Within DFT-LDA, Pb2Si3Ge3 (Cm) is found to have a V/N of 24.2 Å3/atom.

chalcopyrite magnesium silicon phosphide (on the lattice of CdSiP2) was studied in r²SCAN, where its lowest optical phonon frequency at Γ (imaginary shown as negative) equals 133.7 cm⁻¹.

Within HSE06+D3(BJ), Cu2SbPS8 (C2) is found to have a calculated bandgap energy of 1.54 eV.

Within PBEsol+D3, MgZnTe2 (R3m) is found to have a calculated direct band gap of 1.265 eV.

Nb3MoRu2 (Cmmm) (+0.75% biaxial strain in the (001) plane) was studied in GGA-PBEsol (remark: without LO-TO splitting), where its maximum zone-center phonon frequency (no LO-TO splitting) equals 247 cm⁻¹.

Within GGA-PBEsol, La2PbTiO6 (R-3) is found to have a calculated bandgap energy of 2.03 eV.

CaPtSn2Si (I4mm) was studied in HISS, where its lowest optical phonon frequency at Γ (imaginary shown as negative) equals 83.85 cm⁻¹.

LiScSnPbO6 (R3) was studied in r2SCAN+rVV10, where its formation energy equals -2.17 eV atom⁻¹.

Al5P2Sb3 (Imm2) was studied in GGA-PBEsol (remark: doubtful), where its ⟨ε∞⟩ equals 10.80, its direction-averaged lattice contribution to the thermal conductivity at 300 K equals 23.53 W/m·K, its mean κ_lat of the monoisotopic crystal at T = 300 K equals 23.93 W/m·K and its zero-frequency electronic refractive index (directional average) equals 3.286.

Mn5Pb (Cmmm) was studied in PET-OMat-S (machine-learned potential), where its V/N equals 13.1 Å3/atom.

MoSi2-type Ti2Pd (I4/mmm) was studied in r²SCAN, where its V/N equals 15.9 Å3/atom. When it is measured, the volume is 16.00 Å³/atom (diffraction).

Zr2InAl (P4/mmm) (+1% biaxial strain in the (100) plane, other dimensions held) was studied in DFT-LDA (remark: without LO-TO splitting), where its maximum zone-center phonon frequency (no LO-TO splitting) equals 304 cm⁻¹.

Within GGA-PBEsol, MgCdO2 (Pmmn) is found to have a calculated bandgap energy of 1.04 eV.

SnSiO4 (Cmmm) was studied in DD-RSH-CAM, where its calculated bandgap energy equals 5.58 eV.

Au2Al2Se3Te (C2) (at 6 GPa) was studied in r²SCAN (remark: without LO-TO splitting), where its maximum zone-center phonon frequency (no LO-TO splitting) equals 392 cm⁻¹.

anti-K2NiF4-type Ca4Sb2O was studied in DFT-LDA, where its V/N equals 23.9 Å3/atom. Experiment gives it a volume of 25.53 Å³/atom (diffraction).